## CdNiF4 in Cmmm, orthorhombic
r2SCAN results
E_f: -2.32 eV atom⁻¹

## keatite (SiO2), point defect Er_Si (site 1 of 2), 1 in every 12 substituted
PBEsol results
a-axis length: 7.451 angstrom
c lattice constant: 9.496 angstrom
doped-site bond distance d_avg, averaged over the 4 nearest neighbours: 2.065 angstrom
ΔV_atom/V_atom: 2.918 %

## Rb2RhF6 in P-3m1, neutral Rb vacancy, 27-atom cell, from the pure elements
HSE06 results
remark: doubtful: it includes the strain energy of another functional's geometry
ΔE_f: 6.28 eV

## YCrPt6 in P4/mmm, neutral Y-on-Pt antisite (next to 8 Pt and 4 Y), 32-atom cell
r2SCAN results
average nearest-neighbor outward relaxation at the defect site: 0.038 angstrom
max. displacement of host atoms: 0.151 angstrom

## 4Hb-TaS2, point defect Sn_Ta (site 2 of 2), 1 in every 12 substituted
LDA results
remark: doubtful: it includes the strain energy of another functional's geometry
ΔE_sub: 4.28 eV

## kaolinite H4Al2Si2O9
PET-MAD-S 1.6+D3(BJ) (machine-learned potential) results
average volume per atom: 9.5 Å³/atom
expt.: volume 9.67 Å³/atom (2 K, diffraction)

## La2RuNi3Si4 in P-4m2, tetragonal
r2SCAN+rVV10 results
E_f: -0.82 eV atom⁻¹

## Sr5CaO6 in C2/m, (010) surface, 5.4 Å film
r2SCAN results
ionization energy: 2.80 eV

## Mg2Ag2In in P4/mbm, tetragonal
LDA results
remark: doubtful
N(E) within ~0.4 eV of E_F: 0.268 states/eV per atom

## TiNbCSn in P-6m2, hexagonal
r2SCAN results
a-axis length: 3.177 angstrom
c lattice constant: 13.98 angstrom

## MgZr3N4 in I4/mmm, tetragonal
HSE06 results
N(E) within ~0.4 eV of E_F: 0.182 states/eV per atom

## Y6Ge2SbSe3 in P-1, triclinic, neutral point defect Sb_Y (next to 1 Ge, 2 Sb and 3 Se), cell size N_atoms = 36
HISS results
N(E) within ~0.4 eV of E_F: 0.176 states/eV per atom